First-principles data

Experiment gives unstrained AgGaS2 (I-42d) a volume of 21.15 Å³/atom (diffraction). MACE-MPA-0+D3(BJ) (machine-learned potential) gives tetragonal AgGaS2 ((100) plane strained biaxially by +0.8%) a volume of 21.4 Å³/atom.

MACE-MPA-0 (machine-learned potential) predicts that PbHg2S3 in P3m1, No. 156 has an energy of formation of -0.19 eV/atom.

M11-L predicts that ZrTaW2C4 in C2/m, No. 12 has a density of states within about 0.2 eV of the Fermi level of 0.227 states/eV per atom.

PBEsol+D3(BJ) predicts that Al2SeSCl2 in Pm, No. 6 (remark: without LO-TO splitting) has a top optical phonon of 571 cm-1.

r²SCAN+rVV10 predicts that PtS2O8 in C2/m, No. 12 has a volume of 12.6 Å³/atom.

Experiment gives Ba2LuRuO6 (Fm-3m) an ordered moment of 2.43 μB (for Ru, with the magnetic form factor of Zr⁺, at 5 K, by neutron diffraction, on a powder). r2SCAN predicts that double perovskite Ba2LuRuO6 (P-1 symmetry prior to optimization) (remark: not the ground state) has a largest spin moment on one atom of 2.037 μB and an energy relative to the Fm-3m structure of -0.02 meV/atom.

HSE06+BSE predicts that MgZnAl4O8 in Amm2, No. 38 has a binding energy of the lowest direct exciton of 0.918 eV, an energy of the lowest bright exciton of 5.318 eV, a reflectance at 589 nm of 8.250 % and a refractive index at 589 nm of 1.806.

r2SCAN predicts that Mn2N in Pnnm (+2% biaxial strain in the (001) plane) has a volume of 10.3 Å³/atom.

PET-OMat-S (machine-learned potential) predicts that U3Si in I4/mcm, No. 140 ((100) plane strained biaxially by +1.6%) has an energy relative to the unstrained cell of 8.334 meV/atom and a mean in-plane stress, positive in tension of 4.220 GPa.

r²SCAN+D3(BJ) predicts that HfVSe2Te2 in P3m1 has a net moment of 0.20 μB/atom.

rVV10 gives UGe3 in Pm-3m, No. 221 an elastic constant C44 of 70.77 GPa, a Poisson's ratio (Hill average) of 0.256, a longitudinal speed of sound in a polycrystal of 4.222 km/s, a transverse speed of sound in a polycrystal of 2.419 km/s and an elastic Debye temperature of 298.4 K.

PET-OMAD-S (machine-learned potential) predicts that Ag2Cu4Ir in Imm2 has an energy of formation of 0.19 eV/atom.

PET-OMat-S (machine-learned potential) gives LaCuInGa2 in Imm2, No. 44 a volume of 21.1 Å³/atom.

r²SCAN+SOC predicts that Hf3Ti3CoSeS in P-6, No. 174 ((0001) plane strained biaxially by -0.8%) has a density of states within about 0.2 eV of the Fermi level of 0.564 states/eV per atom, an energy relative to the unstrained cell of 1.151 meV/atom and a mean in-plane stress, positive in tension of -2.027 GPa.

PBEsol gives BaSrCaFeO6 in P42/mmc, No. 131 a volume of 13.2 Å³/atom.

r2SCAN gives Sc3Au2Ag in P4/mmm, No. 123 an energy of formation of -0.69 eV/atom.